Ta4CoSi [I422]
functional: DFT (PBEsol)
density of states within about 0.2 eV of the Fermi level: 0.884 states/eV per atom
shear modulus (Hill average): 105.0 GPa
Young's modulus (Hill average): 274.0 GPa
elastic constant C11: 356.2 GPa
elastic constant C12: 192.2 GPa
elastic constant C13: 158.8 GPa

Pt3Au5 [R-3m]
functional: DFT (PBEsol)
phonon-limited resistivity at 300 K: 4 μΩ cm

Rb2K2OBr2 [I4/mmm]
functional: hybrid DFT (HSE06)
calculated band gap: 2.1 eV

In6P3AsSb2 [P3m1], -1.5% uniaxial deformation along [1-100]
functional: DFT (PBEsol)
energy relative to the unstrained cell: 1.174 meV/atom
uniaxial stress, positive in tension: -0.951 GPa

TiMo2Co [Imm2]
functional: DFT (PBEsol)
lowest optical phonon at the zone centre (negative if imaginary): 121.6 cm⁻¹

InS [Pnnm], -1.5% biaxial strain in the (010) plane
functional: DFT (PBEsol)
remark: doubtful: it relaxed to a cell whose proportions differ from the given one's by over 8%
calculated smallest direct gap: 1.454 eV
measured: unstrained InS (orthorhombic, Pnnm): smallest direct gap 2.58 eV (single crystal, 10 K, optical absorption)

Ag2HgSnS2Se2 [Fmm2], under biaxial strain of -2.4% in the (001) plane
functional: rVV10
energy relative to the unstrained cell: 3.620 meV/atom
mean in-plane stress, positive in tension: -0.878 GPa

Li2InGaS3Se [P1]
functional: DFT (r2SCAN)
static dielectric constant: 8

ScInW2N6 [Pm], under biaxial strain of -1% in the (100) plane
functional: SevenNet-0 (machine-learned potential)
volume: 14 Å³/atom

Mo4WRu3 [I4/mmm], lattice fixed to that of Ta4WRu3
functional: DFT (r2SCAN)
density of states within about 0.2 eV of the Fermi level: 1.303 states/eV per atom

La2Ni3Ge [P-6m2], -1% biaxial strain in the (0001) plane
functional: HISS+SOC
calculated band gap: 0.0 eV

Ta2Nb3VN6 [P-6m2]
functional: DFT (PBEsol)
bulk modulus: 346 GPa

Ir6Zn3Al2Ga [Immm], +2.4% shear deformation between [001] and [010]
functional: hybrid DFT (HSE06)
calculated band gap: 0.0 eV

LuMoO4Cl [P-1]
functional: hybrid DFT (HSE06)
volume: 17 Å³/atom

HgZn5S5Se [P3m1]
functional: DFT (r2SCAN)
volume: 21 Å³/atom

Ge2STe3 [Cm], under biaxial strain of -0.8% in the (001) plane
functional: r²SCAN+D3(BJ)
energy relative to the unstrained cell: 0.768 meV/atom
mean in-plane stress, positive in tension: -0.457 GPa

BaPt2In2 [I4/mmm], 3 GPa
functional: DFT (PBEsol)
remark: without LO-TO splitting
highest zone-center phonon frequency: 166 cm-1

Ba4Tl3InAs4 [Cm]
functional: DFT (PBEsol)
formation energy: -0.7 eV/atom

wurtzite aluminum antimonide, (0001) in-plane biaxial strain of -2.25%, no out-of-plane cell relaxation
functional: DFT (r2SCAN)
energy relative to the unstrained cell: 13.69 meV/atom
mean in-plane stress, positive in tension: -3.466 GPa

Li3H3As2 [Pm]
functional: r²SCAN+D4
volume: 16 Å³/atom

CuNiO2 [C2/m], under biaxial strain of -0.5% in the (001) plane
functional: r²SCAN+SOC
remark: doubtful
largest spin moment on one atom: 1.524 μB
largest orbital moment on one atom, in size: 0.075 μB

A15 Mo3Ge
functional: rSCAN
density of states within about 0.4 eV of the Fermi level: 0.482 states/eV per atom

MgCd2HgTe4 [P-42m], 2 GPa
functional: HISS
volume: 33 Å³/atom

KLi2SeCl [I4mm]
functional: HSE06+BSE
binding energy of the lowest direct exciton: 0.699 eV
energy of the lowest bright exciton: 3.134 eV
refractive index at 589 nm with excitons: 2.028